DFT results

ordered Ba0.5Ca0.5S (P6_3/mmc) by DFT (r2SCAN) → lattice constant a 4.217 Å, lattice constant c 14.30 Å
ordered LaGa0.8Al0.2 (101) surface (P4/mmm), 3.6 Å film by DFT (r2SCAN) → work function 3.01 eV
Y2NiZnO6 (11-20) surface (R-3), 5.4 Å film by hybrid DFT (HSE06) → ionization potential 7.30 eV
Ni4Ga3Ge (R3) by HISS → density of states within about 0.4 eV of the Fermi level 0.191 states/eV per atom
AgAl (P2_1/m) by DFT (r2SCAN) → volume 16.8 Å³ per atom [expt.: AgAl (R-3m): volume 17.18 Å³/atom (diffraction)]
BeMg2SeS2 (Cm) by hybrid DFT (HSE06) (remark: doubtful) → mean electron effective mass 0.41 electron masses
Sr2Pt3InGe4 (P-4m2), neutral Pt-on-Ge antisite (site 2 of 3), 30-atom cell by HSE12 → density of states within about 0.4 eV of the Fermi level 0.318 states/eV per atom
Bi4Sb2S2Te7 (P1), Sn substituting for Bi (site 3 of 4), 1 in 8 by HSE06+D3(BJ) (remark: doubtful: it includes the strain energy of another functional's geometry) → substitution energy 0.32 eV
IrNiCuAl (F-43m), (110) surface, 8.2 Å film by DFT (r2SCAN) → surface energy 2.11 J/m²
YAg2Si2 (I4/mmm), Ti substituting for Y, 1 in 5 by DFT-PBEsol → density of states within about 0.4 eV of the Fermi level 0.290 states/eV per atom, spin polarisation near the Fermi level 2.79 %, largest spin moment on one atom 0.192 μB
CrNi4 (I4/m), (101) surface, 8.7 Å film by DFT (r2SCAN) → work function 4.68 eV
Cr2Co (I4/mmm), neutral Cr_Co, 27-atom cell by DFT (LDA) → density of states within about 0.4 eV of the Fermi level 1.072 states/eV per atom